* AgSb2TeSe3 (space group No. 166): r²SCAN+rVV10 maximum phonon frequency 207 cm⁻¹, first moment of the normalized phonon density of states 102 cm⁻¹, Debye temperature θD from the average phonon frequency 195 K, width of the largest phonon bandgap 7 cm⁻¹, zero-point energy 18.9 meV/atom, specific heat at constant volume at 298 K 0.238 J/g·K
* BiCuSnS4 (space group No. 74): DFT-r2SCAN 1D u_rms(Bi) at 0 K 0.037 Å, 1D u_rms(Cu) at 0 K 0.056 Å, 1D u_rms(Sn) at 0 K 0.040 Å, 1D u_rms(S) at 0 K 0.053 Å
* BaTa2O3(PO4)2 (space group R-3m): DFT-HSE06 high-frequency dielectric constant 3.24, refraction index 1.80, Δn 0.068, normal-incidence reflectance below the band gap 0.082, optical polarizability 24.1 Å³ per formula unit
* LiMnF4·H2O (space group No. 62): r²SCAN+U formation energy per atom -2.3 eV per atom
* GeO2 (space group No. 5): DFT-r2SCAN high-frequency dielectric constant 2.61, ε_ion 2.30, refraction index 1.61, Δn 0.008, normal-incidence reflectance below the band gap 0.055, optical polarizability 4.04 Å³ per formula unit [experiment: GeO2 (P42/mnm): electronic permittivity 4.4 (along c); GeO2 (amorphous): refractive index 1.6 (glass); GeO2 (hexagonal, P3121): size of the birefringence 0.04]
* Fe(SeO3)F (space group No. 14), for T = 300 K: r²SCAN+U phonon frequency below which 50% of the heat is carried 51 cm⁻¹, phonon frequency below which 90% of the heat is carried 180 cm⁻¹
* NbPt2 (space group No. 71): DFT-r2SCAN maximum phonon frequency 269 cm⁻¹, first moment of the normalized phonon density of states 138 cm⁻¹, Debye temperature θD from the average phonon frequency 265 K, width of the largest phonon bandgap 0 cm⁻¹, zero-point energy 25.7 meV/atom, specific heat at constant volume at 298 K 0.149 J/g·K
* perovskite LaZrO2N, for T = 300 K: DFT-r2SCAN phonon thermal conductivity along the a axis 3.1 W m-1 K-1, b-axis lattice thermal conductivity 4.2 W m-1 K-1, κL along c 3.4 W m-1 K-1